Calculated properties

Compound, Space group, System, Functional, Bulk elastic modulus [GPa], expt.
zinc-blende tantalum carbide, -, -, DFT (PBEsol), 238, TaC (Fm-3m): bulk modulus 344 GPa (room-temperature experiment of Brown et al. 1966)
SrCa6Sn, P4/mmm, -, SevenNet-0 (machine-learned potential), 20, -
YAlN2, R-3m, -, DFT (PBEsol), 196, -
nickel, -, -, EAM (force field), 181, bulk modulus 186 GPa
ordered Sc0.25In0.75N, Pm-3m, -, DFT (LDA), 197, -
Al4PAs3, P3m1, -, SevenNet-0 (machine-learned potential), 74, -
YSn3, Pm-3m, -, PET-MAD-S 1.6 (machine-learned potential), 56, -
PdPt, P4/mmm, on the lattice of NiPt, SevenNet-0 (machine-learned potential), 481, -
gallium phosphide, -, -, DFT (PBEsol), 87, bulk modulus 89 GPa (cubic)
Li4Ag2ZnSi, R3m, -, MACE-MPA-0 (machine-learned potential), 49, -
La2ScTiO6, P4/mmm, -, MACE-MPA-0 (machine-learned potential), 181, -
ordered AlSe0.5S0.5, P-6m2, -, PET-OMat-S+D3(BJ) (machine-learned potential), 32, -
Pt4GeSi3, P21, -, PET-OMat-S (machine-learned potential), 154, -
Zr3N2, R3m, -, PET-OMat-S (machine-learned potential), 165, -
ordered Si0.5Ge0.5, P63/mmc, -, PET-OMat-S (machine-learned potential), 59, -
BiVO4, Cmmm, -, PET-MAD-S 1.6 (machine-learned potential), 157, BiVO4 (C2/c): bulk modulus 150 GPa